Simulation summary

Experimentally, Ga2O3 (C2/m) has a volume of 10.44 Å³/atom (273 K, diffraction).
Task: estimate the r2SCAN result for gallium(III) oxide (Cmc2_1).
Answer: mean atomic volume 10.2 Å³/atom

In experiments on CaBe2Ge2 (P4/nmm), the volume is 16.03 Å³/atom (diffraction).
Task: estimate the r2SCAN+rVV10 result for CaBe2Ge2 (I4/mmm).
Answer: mean atomic volume 15.9 Å³/atom